DFT results

MACE-MPA-0 (machine-learned potential) run on Sc-Mn-Zn compound ScMn2Zn4 (I4/mmm) (remark: not the ground state) finished: volume = 15.1 Å3/atom
r²SCAN+D3(BJ) run on As2BiTe3 (P-3m1) finished: volume = 28.9 Å3/atom
SevenNet-0 (machine-learned potential) run on strontium sulphite (P21/m) finished: volume = 14.6 Å3/atom
PET-OMat-S (machine-learned potential) run on Al3As2GaP2 (Amm2), -2.4% biaxial strain in the (010) plane finished: volume = 21.5 Å3/atom
r2SCAN meta-GGA run on YbPd3B (Pm-3m) finished: volume = 15.6 Å3/atom; vs expt.: volume 13.66 Å³/atom (diffraction)
DFT (PBEsol) run on SSe3Sn5Te (I4mm) finished: volume = 27.0 Å3/atom
SevenNet-l3i5 (machine-learned potential) run on MnFe3Pd3Ni (Pmm2) finished: volume = 13.1 Å3/atom
r2SCAN meta-GGA run on ZrWMn4 (F-43m) finished: volume = 13.1 Å3/atom
PET-OMAD-S (machine-learned potential) run on Nb-Mo compound NbMo (C2/m) finished: volume = 16.3 Å3/atom
GFN1-xTB (tight binding) run on Nb-Fe compound Nb8Fe (Fmmm), at 2 GPa finished: volume = 17.5 Å3/atom
SevenNet-l3i5 (machine-learned potential) run on Mn-V-Rh compound MnVRh2 (P4/mmm) (remark: not the ground state; doubtful: it relaxed to a cell whose proportions differ from the given one's by over 8%) finished: volume = 13.9 Å3/atom
r2SCAN meta-GGA run on La4GaSnGe4 (lanthanum gallium tin germanide) (P4/m) finished: volume = 25.9 Å3/atom
r2SCAN meta-GGA run on MgPb3S3Se (R3m), +4.5% biaxial strain in the (0001) plane finished: volume = 26.1 Å3/atom
r2SCAN meta-GGA run on Mo2AlN (molybdenum aluminum nitride) (P63/mmc), +1% biaxial strain in the (11-20) plane finished: volume = 12.9 Å3/atom
r2SCAN meta-GGA run on Rb2K2AuBr2Cl (P2/m), +2.4% biaxial strain in the (001) plane finished: volume = 38.6 Å3/atom
DFT (PBEsol) run on MgCdSSe (R3m), +0.75% uniaxial strain along [0001] finished: volume = 25.4 Å3/atom